* BiNbO4 (bismuth orthoniobate) in P-1, #2, -0.5% biaxial strain in the (010) plane: DFT-r2SCAN lattice constant a 5.520 Å, lattice constant b 7.674 Å, lattice constant c 7.901 Å, density 7.432 g/cm³, mean distance to the nearest neighbour 1.981 Å, shortest distance from O to its first shell of neighbours 1.850 Å [expt.: BiNbO4 (P-1): a = 5.538, b = 7.618, c = 7.932 Å (single crystal, single-crystal X-ray diffraction, on the paper's own axes); unstrained BiNbO4 (phase not stated): density 7.297 g/cm³ (from XRD lattice parameters)]
* NbMo3Se6Te2 in P3m1, -0.8% biaxial strain in the (0001) plane: r2SCAN+D3(BJ) energy relative to the unstrained cell 1.897 meV/atom, mean in-plane stress, positive in tension -1.630 GPa
* Pb2HfTiO6 in P4/mmm, #123: DFT-HSE06 onset of strong absorption (10 per μm) 4.168 eV, reflectance at 589 nm 18.99 %, refractive index at 589 nm 2.545, extinction coefficient at 589 nm 0.000, refractive index at 193 nm 2.363, extinction coefficient at 193 nm 1.792
* C16F8I2 in P2_1/c, #14, at 2 GPa: rVV10 (remark: doubtful) hole mass (harmonic mean over directions) 2.320 m_e
* CoAg2Al2 in R3m, #160, spins ferromagnetic: DFT-PBEsol volume 14.7 Å³ per atom
* UCo4Sn in F-43m, #216: DFT-PBEsol lowest optical phonon at the zone centre (negative if imaginary) -72.67 cm⁻¹
* AgAlSTe in I2_12_12_1, #24: DFT-PBEsol volume 24.9 Å³ per atom
* Ag3Cu2NiSn2 in R3m: PET-OMat-S (machine-learned potential) lowest optical phonon at the zone centre (negative if imaginary) 25.05 cm⁻¹
* Pb2Cd2S3Se in Pmm2, #25: DFT-HSE06 calculated smallest direct gap 1.752 eV, median energy of the optical transitions 5.566 eV
* EuS2 in P2_1/c, #14: PET-OMat-S (machine-learned potential) volume 22.5 Å³ per atom
* CdCo2AsP in I4mm, #107: DFT-HSE06 calculated band gap 0.00 eV
* Hg2Mg3SSe4 in R3m, #160, +0.8% uniaxial strain along [0001]: DFT-HSE06 mean transverse strain -0.214 %
* MoZrTi2O8 in P422, #89, at 4.5 GPa: DFT-HSE06 largest spin moment on one atom 1.704 μB
* FeMnSe3 in Cmc21: SevenNet-l3i5 (machine-learned potential) (remark: without LO-TO splitting) highest zone-center phonon frequency 324 cm⁻¹
* Ne in Im-3m, at 1.5 GPa: PBEsol+D3(BJ) calculated smallest direct gap 12.17 eV [expt.: Ne (solid, Fm-3m) at ambient pressure: band gap 21.6 eV]
* LaSO in Cmce, #64, +1.2% shear strain between [100] and [001]: DFT-PBEsol (remark: without LO-TO splitting) highest zone-center phonon frequency 502 cm⁻¹ [expt.: unstrained LaSO (Cmce): highest zone-centre phonon 498 cm⁻¹ (powder, Raman)]
* Hf5PbSe8 in C2/m, -1% biaxial strain in the (100) plane: r2SCAN+rVV10 density of states within about 0.4 eV of the Fermi level 0.401 states/eV per atom, energy relative to the unstrained cell 2.132 meV/atom, mean in-plane stress, positive in tension -1.510 GPa
* Sc4GaSeS2 in P2/m, #10: DFT-r2SCAN density of states within about 0.2 eV of the Fermi level 0.398 states/eV per atom, shear modulus (Hill average) 53.18 GPa, Young's modulus (Hill average) 132.7 GPa, Poisson's ratio (Hill average) 0.247, longitudinal speed of sound in a polycrystal 6.111 km/s, transverse speed of sound in a polycrystal 3.541 km/s
* FeTi2Ga2 in P4/mbm, #127: DFT (LDA) density of states within about 0.2 eV of the Fermi level 0.674 states/eV per atom, spin polarisation near the Fermi level 0.68 %, largest spin moment on one atom 1.429 μB
* KLaSn2O6 in I-42m, #121, -2% biaxial strain in the (001) plane: DFT-PBEsol energy relative to the unstrained cell 9.870 meV/atom, mean in-plane stress, positive in tension -5.866 GPa
* Pb2H3Cl in P-3m1, #164: DFT-r2SCAN density 7.396 g/cm³, mean distance to the nearest neighbour 2.407 Å, lattice constant a 4.118 Å, lattice constant c 6.925 Å, mean distance from the Cl site to its 14 nearest neighbours 3.378 Å
* NbSn2PtTe7Se in Pm, #6, -1.5% uniaxial strain along [001]: DFT-PBEsol density of states within about 0.4 eV of the Fermi level 0.555 states/eV per atom, energy relative to the unstrained cell 1.245 meV/atom, uniaxial stress, positive in tension -0.900 GPa
* CaGaSn in P6_3/mmc, #194, at 1 GPa: DFT-PBEsol volume 24.3 Å³ per atom
* UPd2Sn3 in P6/mmm, #191: WC (remark: not the ground state) net magnetic moment 0.48 μB per atom